Calculated properties

SCAN predicts that alpha-cesium lead trichloride has a mean atomic volume of 36 Å3/atom. In experiments on CsPbCl3 (Pm-3m), the volume is 35.22 Å³/atom (diffraction).

r2SCANh gives Cs2HgCl4 (cesium tetrachloromercurate) (Pnma) a mean atomic volume of 37 Å3/atom. Experimentally, it has a volume of 35.14 Å³/atom (diffraction).

PBE0 predicts that CaCuP2O7 (P21/c) has a mean atomic volume of 12 Å3/atom. When CaCuP2O7 (P21/c) is measured, the volume is 11.77 Å³/atom (diffraction).

LAK gives skutterudite CeFe4P12 a mean atomic volume of 14 Å3/atom.

revPBE predicts that Na2Ti3O7 (P21/m) has a mean atomic volume of 13 Å3/atom. Experimentally, it has a volume of 12.16 Å³/atom (diffraction).

RPBE gives LiAlO2 (P41212) a mean atomic volume of 11 Å3/atom. When LiAlO2 (P41212) is measured, the volume is 10.52 Å³/atom (diffraction).

HSE06 predicts that Cr3B4 (Immm) has a mean atomic volume of 9 Å3/atom. Experimentally, it has a volume of 8.20 Å³/atom (diffraction).

PBE gives cubic pyrochlore silver antimonate a mean atomic volume of 14 Å3/atom. In the lab, AgSbO3 (Fd-3m) shows a volume of 13.44 Å³/atom (298 K, diffraction).